Computed values

BEEF-vdW run on Ba2AgSbO6 (I4/m), neutral Va_Sb center, 50-atom cell, from the pure elements (remark: doubtful: it includes the strain energy of another functional's geometry) finished: energy of formation = 9.28 eV
BLYP+D3(BJ) run on Cd3Zn3S4Se2 (P-4m2), neutral Cd_Zn center (next to 2 S and 2 Se), 24-atom cell, from the pure elements finished: energy of formation = 0.41 eV
PBEsol run on BaLa2O2 (101) surface (I4/mmm), 12.2 Å film finished: E_vac − E_F = 2.30 eV
PBEsol run on CaIrO3 (P6322), Sb substituting for Ir, 1 in 6 finished: ΔE_sub = -1.66 eV
PBEsol run on Ni4ZnAl (C2/m), Co_Ni center (next to 3 Al, 7 Ni and 2 Zn), 1 in 24 finished: density of states within about 0.4 eV of the Fermi energy = 1.053 states/eV per atom, DOS spin polarization near E_F = -10.74 %, total magnetic moment per cell = 2.197 μ_B, max. atomic spin moment m_s = 1.248 μ_B
HSE06 run on Sc5ZrSb6 (010) surface (C2/m), 6.1 Å film (remark: doubtful: it includes the strain energy of another functional's geometry) finished: E_surf = 1.17 J m-2
N12 run on Sr5SSe4 (I4/mmm), neutral Se vacancy (site 1 of 2), 30-atom cell finished: calculated largest energy gap near the Fermi level = 1.320 eV, calculated energy of the lowest unoccupied state relative to the highest occupied state = 0.264 eV
TASK run on CdSiSb2 (I-42d), (110) surface, 6.7 Å film finished: electron affinity (EA) = 4.46 eV
PBEsol run on CaMnGe2O7 (C2), neutral Mn-on-Ge antisite, 33-atom cell finished: total magnetic moment per cell = 12 μ_B, max. atomic spin moment m_s = 2.669 μ_B
PBEsol run on BaMgSnAs2 (Cc) finished: cell parameter a = 4.541 Å, unit-cell edge length b = 16.91 Å, lattice constant c = 7.129 Å
PBEsol run on Cu3SbS4 (Pmn21), Sc substituting for Cu (site 2 of 2), 1 in 12 finished: density of states within about 0.4 eV of the Fermi energy = 0.382 states/eV per atom
HSE12 run on Sc2Se (Pnma), (100) surface, 14.4 Å film finished: calculated band gap = 0.00 eV
r2SCAN run on GaAlB2P4 (Cm), (010) surface, 5.2 Å film finished: E_surf = 1.13 J m-2
MACE-MPA-0+D3(BJ) (machine-learned potential) run on PtS2O8 (C2/m), neutral Cu_i center, 33-atom cell, from the pure elements finished: energy of formation = -0.23 eV
MACE-MPA-0 (machine-learned potential) run on ordered Sr0.5Ca0.5TiO3 (100) surface (I-42m), 8.1 Å film finished: E_surf = 0.93 J m-2
r2SCAN+D3(BJ)-ATM run on MoAl (Fd-3m) finished: density of states within about 0.2 eV of the Fermi energy = 0.245 states/eV per atom
HSE12s run on Pd2AgGa (P4/mmm) finished: calculated band gap = 0.00 eV
HSE06 run on Nb3VRh4In2 (Amm2) finished: alloy formation enthalpy from the I4/mmm parent compounds V2Rh2In and Nb2Rh2In = 18.12 meV/atom
PBEsol run on MgMnAu2 (P4/mmm), V substituting for Mn, 1 in 8 finished: cell parameter a = 3.187 Å, lattice constant c = 6.509 Å, average bond length at the dopant site (8 nearest neighbors) = 2.737 Å, ΔV_atom/V_atom = 0.146 %
SCAN+rVV10 run on Rh2BiPS2 (P21) finished: hole effective mass m_h* harmonically averaged over directions = 0.466 m₀, median of the energy distribution of optical transitions = 2.939 eV
HSE03 run on ordered Hf0.75Ti0.25SSe (Cm), 2D sheet, 1 layer finished: calculated band gap = 0.89 eV
PBEsol run on Sc2NiGa, (110)-cut slab, about 9 Å thick (on the ordered crystal's own axes), with Cu for the outermost Ni finished: E_vac − E_F = 3.81 eV
PET-OMat-S (machine-learned potential) run on ordered MoS0.5Se1.5 (Pmm2), neutral Va_S center, 48-atom cell, from the pure elements (remark: doubtful: it includes the strain energy of another functional's geometry) finished: energy of formation = 2.96 eV
r2SCAN run on Y6As5Bi (010) surface (C2/m), 18.6 Å film finished: E_surf = 1.52 J m-2
r2SCAN run on CaYAgS3 (P21/m), (100) surface, 7.3 Å film finished: calculated band gap = 1.08 eV
r2SCAN+SOC run on CeRu2P2 (100) surface (I4/mmm), 6.0 Å film (remark: doubtful: the cell's symmetry or starting geometry may have kept it from a lower structure) finished: E_vac − E_F = 4.11 eV
r2SCAN+rVV10 run on GeS (P3m1), 2D sheet, 3 layers finished: calculated minimum vertical band gap = 1.730 eV; vs experimental value: bulk GeS (Pnma): smallest direct gap 1.59 eV (single crystal, 295 K, photoreflectance)
r2SCAN run on Ti3MoCo2Cu2 (P4mm), neutral Va_Cu center (next to 4 Co and 5 Ti), 32-atom cell finished: density of states within about 0.4 eV of the Fermi energy = 0.734 states/eV per atom
r2SCAN run on Ti3Nb2Ru5 (P4/mmm), (101) surface, 6.0 Å film finished: E_vac − E_F = 3.98 eV
r2SCAN run on TbCo2B2 (I4/mmm) (remark: not the ground state) finished: average volume per atom = 11.8 A^3/atom
r2SCAN+D3(BJ) run on RhNbO4 (001) surface (P2/c), 5.1 Å film finished: E_vac − E_VBM = 5.95 eV
r2SCAN run on Ti2NbAl5 (I4/mmm), (100) surface, 9.8 Å film finished: ⟨d_NN⟩ = 2.744 Å, film thickness measured between the outermost atomic centers = 7.987 Å, smallest interatomic separation = 2.670 Å